Within PBE+D3, In5GaPBi5 (space group Pmm2) is found to have a mean atomic volume of 29.2 A^3/atom.
trigonal Cd₃HgS₂Se₂ (space group P3m1, No. 156) (+2% biaxial strain in the (0001) plane) was studied in DFT-PBEsol, where its mean atomic volume equals 27.2 A^3/atom.
Within DFT-r2SCAN, hexagonal SnGe (space group P6₃/mmc, No. 194) is found to have a mean atomic volume of 24.2 A^3/atom.
orthorhombic MoWN₂ (space group Pnnm, No. 58) was studied in PET-OMat-S (machine-learned potential), where its mean atomic volume equals 10.1 A^3/atom.
sphalerite-type CdTe (+2.4% uniaxial strain along [111]) was studied in bond-order (force field), where its mean atomic volume equals 34.5 A^3/atom. As measured, unstrained CdTe (F-43m) has a volume of 34.01 Å³/atom (diffraction).
tetragonal Ti₃Hf₂N₅ (space group I4/mmm, No. 139) was studied in DFT-PBEsol, where its mean atomic volume equals 10.2 A^3/atom.
Within DFT-PBE, body-centered cubic K is found to have a mean atomic volume of 75.8 A^3/atom. As measured, it has a volume of 72.23 Å³/atom (78 K, diffraction).
trigonal SnSeTe (space group P3m1, No. 156) was studied in PBE+D3(BJ), where its mean atomic volume equals 27.5 A^3/atom.